Simulation summary

When unstrained BP (F-43m) is measured, the thermal conductivity is 350 W/(m K) (300 K) and the refractive index is 3.34 (at 458 nm, 298 K, Brewster angle). When unstrained BP (zincblende, F-43m) is measured, the electronic permittivity is 8.6. When zinc-blende BP (F-43m) (+1.5% shear strain between [001] and [110]) is calculated with DFT-PBEsol, the lowest optical-branch frequency at the BZ center (negative for an imaginary mode) is 802.1 1/cm, the mean high-frequency relative permittivity is 9.342, the orientation-averaged phonon thermal conductivity at 300 K is 497.4 W m-1 K-1, the mean κ_lat of the monoisotopic crystal at T = 300 K is 556.9 W m-1 K-1 and the mean long-wavelength refractive index is 3.056.
When SnAg7 (Fm-3m, #225) (biaxial ε∥ = +0.5%, (111) plane) is calculated with DFT-HSE06, the lowest optical-branch frequency at the BZ center (negative for an imaginary mode) is 62.94 1/cm.
We ran DFT-PBEsol on PdZrGe (P-62m, #189) and found that its lowest optical-branch frequency at the BZ center (negative for an imaginary mode) is 87.34 1/cm.
When BiTl4 (P-3m1, #164) is calculated with DFT-r2SCAN, the density of states within about 0.2 eV of the Fermi energy is 0.469 states/eV per atom.
We ran SevenNet-0 (machine-learned potential) on Mo3Cr (Immm) and found that its lowest optical-branch frequency at the BZ center (negative for an imaginary mode) is 109.3 1/cm.
We ran MACE-MPA-0 (machine-learned potential) on Ni3In2Ge (P6/mmm) and found that its lowest optical-branch frequency at the BZ center (negative for an imaginary mode) is 62.35 1/cm.
When Cs2N3I (P4/mbm) is calculated with PET-MAD-S 1.6 (machine-learned potential), the volume per atom is 30.4 Å³/atom.
When CdGe2I6 (C2/m, #12) is calculated with rVV10, the average electron effective mass is 0.36 mₑ.